DFT results

1. Ge4SSeTe2, sheet, +3.2% biaxial strain in its plane: rev-vdW-DF2 CBM depth below vacuum 4.05 eV
2. Mg4TiSiO8 (#216): DFT-PBEsol (remark: doubtful) effective mass of electrons 3.66 m_0
3. rock-salt InP: GFN1-xTB (tight binding) G_H 50.69 GPa, Hill-averaged Young's modulus 130.1 GPa, E − E_ZB -5.46 meV per atom, Poisson's ratio ν_H in the Hill approximation 0.283, longitudinal sound velocity v_l (polycrystalline) 5.273 km s⁻¹, polycrystalline shear wave velocity 2.899 km s⁻¹; vs measured: InP (F-43m): shear modulus 34.3 GPa (isotropic average of measured elastic constants), Young's modulus 89 GPa, Poisson's ratio 0.36, longitudinal speed of sound 5.13 km/s; InP (zincblende, F-43m): transverse speed of sound 3.103 km/s (300 K, one of two shear modes)
4. Al2ZrO5 (#63), +3% biaxial strain in the (001) plane, other dimensions held: rigid-ion Morse (force field) total energy per atom referenced to zero strain 27.29 meV per atom, avg. in-plane stress (+ = tension) 12.04 GPa
5. BiRu2AlO6 (#146): DFT-r2SCAN density ρ 7.840 g/cm³, average nearest-neighbor distance ⟨d_NN⟩ 1.986 Å, lattice constant a 5.260 Å, lattice constant c 14.16 Å, mean first-shell distance at the Ru site 2.068 Å
6. InAlPSb (#156): DFT (LDA) volume per atom 26.4 Å³ per atom
7. MnNiP2S6, sheet, +2% uniaxial strain along a shortest lattice vector, other dimensions held: DFT-PBE largest single-site spin moment (m_max) 4.308 μB, total energy per atom referenced to zero strain 2.498 meV per atom, 2D uniaxial stress σ (positive in tension) 1.350 N/m
8. rock-salt NbC (Fm-3m): DFT-PBEsol lattice constant a 4.447 Å, density ρ 7.923 g/cm³, average nearest-neighbor distance ⟨d_NN⟩ 2.224 Å; vs measured: a = 4.471 Å (before irradiation), density 7.82 g/cm³ (face-centred cubic)
9. NiFe (#99), -1.5% biaxial strain in the (001) plane: EAM (force field) total energy per atom referenced to zero strain 2.237 meV per atom, avg. in-plane stress (+ = tension) -2.469 GPa
10. fcc Fe (#225): DFT-r2SCAN (remark: not the ground state) magnetic moment 2.83 μB per atom; vs measured: Fe (fcc, Fm-3m): saturation moment per atom 2.5 μB (film, metastable fcc, epitaxial, high-spin, lattice constant 3.65 A)
11. CsPbClBr2 (#123): DFT-PBEsol effective mass of electrons 0.22 m_0
12. TiCrAlC (P3m1), +1.5% uniaxial strain along [0001]: SevenNet-0 (machine-learned potential) total energy per atom referenced to zero strain 1.531 meV per atom, applied uniaxial stress (σ > 0 for tension) 2.624 GPa
13. W2SeO9 (#65): DFT-PBE density ρ 5.666 g/cm³, average nearest-neighbor distance ⟨d_NN⟩ 1.865 Å, lattice constant a 7.400 Å, length of lattice vector b 12.34 Å, lattice constant c 3.792 Å, mean distance d_avg of the 6 nearest atoms from the Se site 1.841 Å
14. Ta3NbO10 (Pm), +3.6% biaxial strain in the (001) plane, other dimensions held: DFT (LDA) effective mass of electrons 1.19 m_0
15. GaS, two-dimensional crystal: RPBE+D3+SOC ionization energy 6.19 eV
16. La2NiAlO6 (#148): PET-OMat-S (machine-learned potential) lowest ω_opt(Γ) (< 0 if imaginary) 78.09 cm-1
17. Pt2AgZn (#47): DFT-PBEsol maximum distance from Pt to its first-shell neighbors 3.041 Å
18. Nb3Co3Ge2Si (#189): PET-OMat-S (machine-learned potential) volume per atom 14.1 Å³ per atom
19. ZrO2 (Pbcn): RPBE (remark: doubtful: it includes the strain energy of another functional's geometry) formation enthalpy -3.23 eV/atom; vs measured: ZrO2 (baddeleyite, P21/c): formation enthalpy -1100.6 kJ/mol
20. Ru: DFT-PBEsol lattice constant a 2.691 Å, lattice constant c 4.241 Å, density ρ 12.62 g/cm³, average nearest-neighbor distance ⟨d_NN⟩ 2.629 Å, shortest Ru nearest-neighbor distance 2.629 Å; vs measured: a = 2.71, c = 4.28 Å (hexagonal), density 12.1 g/cm³ (hcp, 298 K)
21. AlBN2 (#115), +2.4% shear strain between [100] and [001]: DFT-PBEsol total energy per atom referenced to zero strain 3.087 meV per atom, shear stress τ 5.100 GPa
22. WMoO4 (P-6m2), -1% uniaxial strain along [1-100]: PBE+D3(BJ) lowest ω_opt(Γ) (< 0 if imaginary) 23.79 cm-1
23. spinel CuCrTiS4 (#74): DFT-r2SCAN magnetic moment 0.43 μB per atom
24. Ta2NbN3 (#155): DFT-PBEsol (remark: without LO-TO splitting) maximum zone-center phonon frequency (no LO-TO splitting) 582 cm-1
25. MgCd2 (#12), -1% biaxial strain in the (001) plane: DFT-PBEsol volume per atom 20.3 Å³ per atom
26. Ga5Al3As2Sb6 (Pm), +2.4% uniaxial strain along [010], other dimensions held: DFT-PBEsol average nearest-neighbor distance ⟨d_NN⟩ 2.585 Å, minimum first-shell distance around As 2.491 Å, maximum distance from As to its first-shell neighbors 2.570 Å
27. NbS2, two-dimensional crystal: DFT-PBEsol (remark: without LO-TO splitting) maximum zone-center phonon frequency (no LO-TO splitting) 404 cm-1
28. WMoO6 (P4/nmm), at 10 GPa: DFT-r2SCAN theoretical minimum direct band gap 0.509 eV
29. Al8AsP3Sb4 (R3m): HSE06@PBE theoretical minimum direct band gap 1.028 eV
30. Na4TeO5 (P-1), at 4 GPa: DFT-PBE lattice constant a 5.665 Å, length of lattice vector b 5.672 Å, lattice constant c 8.487 Å, density ρ 4.128 g/cm³, average nearest-neighbor distance ⟨d_NN⟩ 2.090 Å, minimum first-shell distance around O 1.915 Å; vs measured: Na4TeO5 (P-1): a = 5.563, b = 5.714, c = 8.462 Å (on the paper's own axes)
31. TaZrN (#129): PET-OMAD-S (machine-learned potential) volume per atom 14.5 Å³ per atom
32. KNaGeAs2 (#46): DFT-PBEsol (remark: doubtful) effective mass of electrons 0.13 m_0